YTaO4 [P21], +2.4% biaxial strain in the (001) plane, other dimensions held
functional: HSE06@PBE
computed band gap: 4.99 eV
experimental value: unstrained YTaO4 (phase not stated): optical gap 5.2 eV (luminescence excitation spectrum)

B1 InSb, +1.5% (001) biaxial strain
functional: DFT (PBEsol)
volume: 28.1 Å³/atom
experimental value: unstrained InSb (F-43m): volume 34.12 Å³/atom (diffraction)

SnCoAg2O4 [Pc, no. 7]
functional: PBE+U
formation energy: -1.10 eV/atom

PbCs2O3 [Cmc2_1, no. 36]
functional: DFT (PBEsol)
static dielectric constant: 15.6

fluorite-type CoSi2 [Fm-3m]
functional: DFT (PBE)
remark: without LO-TO splitting
highest zone-center phonon frequency: 332 cm-1

CoPd3Cu2Sn6 [P-3m1], -3% uniaxial strain along [0001], other dimensions held
functional: CHGNet 0.3.0 (machine-learned potential)
energy relative to the unstrained cell: 6.979 meV/atom
uniaxial stress, positive in tension: -3.997 GPa

VN [P6_3/mmc, no. 194]
functional: DFT (r2SCAN)
formation energy: -1.25 eV/atom
experimental value: VN (Fm-3m): formation enthalpy -52 kcal/mol (298 K)

InB3N4 [P-43m, no. 215]
functional: MACE-MPA-0 (machine-learned potential)
remark: without LO-TO splitting
highest zone-center phonon frequency: 1005 cm-1

AlGa2InO6 [R3, no. 146], +2% (0001) biaxial strain
functional: SevenNet-0 (machine-learned potential)
energy relative to the unstrained cell: 9.920 meV/atom
mean in-plane stress, positive in tension: 7.498 GPa

Al7Te10 [R32, no. 155]
functional: DFT (PBE)
volume: 34.0 Å³/atom

In2AgN [P4/mmm, no. 123]
functional: MS2
density of states at the Fermi level: 0.385 states/eV per atom
mean Fermi velocity: 4.134 10⁵ m/s

ordered W0.5Mo0.5N [Pmm2, no. 25], uniaxial [100] strain of +1%
functional: DFT (r2SCAN)
lattice constant a: 2.888 Å
lattice constant b: 2.865 Å
lattice constant c: 4.955 Å
density: 12.47 g/cm³
mean distance to the nearest neighbour: 2.172 Å
shortest distance from N to its first shell of neighbours: 2.150 Å